DFT-LDA predicts that L12 Ir₃Sc (Pm-3m) has a density of states within about 0.2 eV of the Fermi level of 1.017 states/eV per atom and a mean Fermi velocity of 4.072 10⁵ m/s.

DFT (PBEsol) gives tetragonal Sr₂IrO₄ (distrontium iridium tetroxide) (I4/mmm) a density of 7.542 g/cm³, a mean distance to the nearest neighbour of 2.102 Å, a lattice constant a of 3.893 Å, a lattice constant c of 12.54 Å and a mean distance from the Ir site to its 6 nearest neighbours of 1.979 Å. Measurements on it find a = 3.89, c = 12.92 Å (K2MgF4 type).

GFN1-xTB (tight binding) predicts that rhombohedral GeSi₃ (R3m) (+1.5% equibiaxial strain in (0001)) (remark: without LO-TO splitting) has a highest zone-center phonon frequency of 418 cm-1. Experimentally, Si0.75Ge0.25 (diamond-type random alloy, Fd-3m) has a highest zone-centre phonon of 502 cm⁻¹ (film, 300 K, Raman scattering).

r2SCAN meta-GGA predicts that orthorhombic Hf₂GeSiTe₈ (Pmmm) has a volume of 31.2 Å³/atom.

DFT (PBE) predicts that MnFe2Ni3 (C2/m) (remark: doubtful: it includes the strain energy of another functional's geometry) has a formation energy of -0.01 eV/atom.

DFT (PBE) predicts that tetragonal SiZrO₄ (P-4m2) (P = 3 GPa) has a volume of 10.3 Å³/atom. In the lab, SiZrO4 (I41/amd) at ambient pressure shows a volume of 10.90 Å³/atom (diffraction).

DFT-LDA predicts that cubic AgTi (Pm-3m) has a density of states within about 0.2 eV of the Fermi level of 1.504 states/eV per atom, a mean Fermi velocity of 2.264 10⁵ m/s, a spin polarisation near the Fermi level of 1.71 % and a largest spin moment on one atom of 0.519 μB.

r2SCAN meta-GGA predicts that Cu3Sn4O12 (Im-3) has a density of states within about 0.4 eV of the Fermi level of 0.228 states/eV per atom, a spin polarisation near the Fermi level of 88.90 % and a largest spin moment on one atom of 0.227 μB.

PET-MAD-S 1.6+D3(BJ) (machine-learned potential) gives monoclinic InSr₂SbN₄ (C2/m) a lowest optical phonon at the zone centre (negative if imaginary) of 105.5 cm⁻¹.

DFT (PBE) predicts that MgIn2As2 (R-3m) has a density of 5.206 g/cm³, a mean distance to the nearest neighbour of 2.759 Å, a lattice constant a of 4.132 Å, a lattice constant c of 26.14 Å and a mean distance from the In site to its 4 nearest neighbours of 2.762 Å.

HSE06 hybrid DFT predicts that tetragonal WS₃ (tungsten trisulphide) (P4/ncc) (P = 3 GPa) has a calculated band gap of 0.88 eV.

DFT (PBE) predicts that LiInO2 (P-6m2) (at 4 GPa, started as P-6m2) has a lattice constant a of 3.682 Å, a lattice constant c of 4.198 Å, a density of 5.181 g/cm³, a mean distance to the nearest neighbour of 2.099 Å and a shortest distance from In to another atom of 2.099 Å.

r²SCAN+rVV10 gives monoclinic Ta₂PtP₃F₃ (Cm) (remark: doubtful) a hole mass (harmonic mean over directions) of 0.689 m_e.

GLLB-SC gives hexagonal SiO₂ (silicon dioxide) (P6₃22) (+2.4% (10-10) biaxial strain, out-of-plane dimension fixed) a calculated smallest direct gap of 9.699 eV. As measured, unstrained SiO2 (P42/mnm) has an optical gap of 8.75 eV (single crystal, 290 K, optical absorption threshold).

DFT (PBEsol) gives C15 V₂Ta (Fd-3m) (+1% [001] uniaxial strain) a volume of 14.6 Å³/atom. As measured, unstrained V2Ta (Fd-3m) has a volume of 15.29 Å³/atom (diffraction).

DFT-LDA gives orthorhombic MgGeN2 (Pna21) a calculated smallest direct gap of 3.170 eV. Measurements on MgGeN2 (Pna21) find a band gap of 4.28 eV (film, optical transmittance).

PET-OMAD-S (machine-learned potential) predicts that orthorhombic Nb₆BC₃ (Amm2) has a formation energy of -0.39 eV/atom.

r2SCAN meta-GGA gives tetragonal KScF₄ (potassium tetrafluoroscandate) (I-4m2) a hole mass (harmonic mean over directions) of 4.058 m_e.

DFT (PBEsol) predicts that orthorhombic InAuCoZr₂ (Cmmm) (remark: doubtful: the k-mesh, or the interpolation on it, may be too coarse) has a density of states within about 0.2 eV of the Fermi level of 0.557 states/eV per atom.

r2SCAN meta-GGA gives Cd4S3Se (C2/m) a lattice constant a of 12.94 Å, a lattice constant b of 3.902 Å, a lattice constant c of 6.763 Å, a density of 6.170 g/cm³, a mean distance to the nearest neighbour of 2.721 Å and a β of the conventional cell of 100.1 °.

PET-OMat-S (machine-learned potential) predicts that Ti2Ru4PtAl3 (R3m) (+3% uniaxial strain along [0001]) has an energy relative to the unstrained cell of 9.272 meV/atom and a uniaxial stress, positive in tension of 6.840 GPa.

MACE-MPA-0 (machine-learned potential) gives orthorhombic TiPbSc₂O₆ (Pmn2₁) a bulk modulus of 127 GPa.

PBE0@PBE gives cubic SnS₂ (tin(IV) sulfide) (Fd-3m) (uniaxially strained by +1.6% along [111], zero transverse strain) a calculated band gap of 2.69 eV. As measured, unstrained SnS2 (hexagonal, P-3m1) has a band gap of 2.3 eV.

DFT-LDA predicts that a two-dimensional structure of ReSSe has a work function of 4.49 eV.

DFT (PBEsol) gives tetragonal FeSrCO₂ (P4/mmm) (uniaxially strained by -4.5% along [001], zero transverse strain) (remark: doubtful) an energy relative to the unstrained cell of 35.74 meV/atom.

DFT (PBEsol) gives rhombohedral GaInNSb (R3m) a density of 6.201 g/cm³, a mean distance to the nearest neighbour of 2.182 Å, a lattice constant a of 3.879 Å, a lattice constant c of 19.75 Å and a mean distance from the N site to its 4 nearest neighbours of 2.211 Å.

r2SCAN meta-GGA gives trigonal GaCu₂ScO₄ (P-3m1) (+1.5% equibiaxial strain in (0001)) an energy relative to the unstrained cell of 4.186 meV/atom and a mean in-plane stress, positive in tension of 3.694 GPa.

HSE06 hybrid DFT gives a two-dimensional structure of MnCdCl₄ (+1% in-plane uniaxial strain perpendicular to the shortest lattice vector) an electron affinity of 3.17 eV.

MACE-MPA-0 (machine-learned potential) predicts that rhombohedral FePd (iron palladium) (R-3m) has a volume of 14.1 Å³/atom.

rev-vdW-DF2 gives orthorhombic WTa (Cmmm) (+2.4% equibiaxial strain in (001)) a lowest optical phonon at the zone centre (negative if imaginary) of 143.0 cm⁻¹.

MACE-MPA-0 (machine-learned potential) predicts that MgCu4O5 (R-3m) has a formation energy of -0.98 eV/atom.

HSE06@PBE gives orthorhombic MoW₂O₉ (Cmmm) (shear strain of +1.5% between the [001] and [010] directions) a calculated band gap of 1.85 eV.